Calculations on 2H-WSe2 with r2SCAN0 (remark: without LO-TO splitting) yield a highest zone-center phonon frequency of 325 cm-1. In experiments on it, the highest zone-centre phonon is 310 cm⁻¹ (resonant Raman scattering). With SCAN, we obtain for tetragonal TbPO4 (remark: without LO-TO splitting) a highest zone-center phonon frequency of 1061 cm-1. In experiments on it, the highest zone-centre phonon is 1049 cm⁻¹ (zircon, single crystal, 298 K, highest Raman-active mode, B1g internal; 11 of 12 expected Raman modes observed, polarized Raman). With r²SCAN, we obtain for tetragonal BiOBr (P4/nmm) (remark: without LO-TO splitting) a highest zone-center phonon frequency of 476 cm-1. Calculations on AgGaTe2 (I-42d) with BLYP (remark: without LO-TO splitting) yield a highest zone-center phonon frequency of 174 cm-1.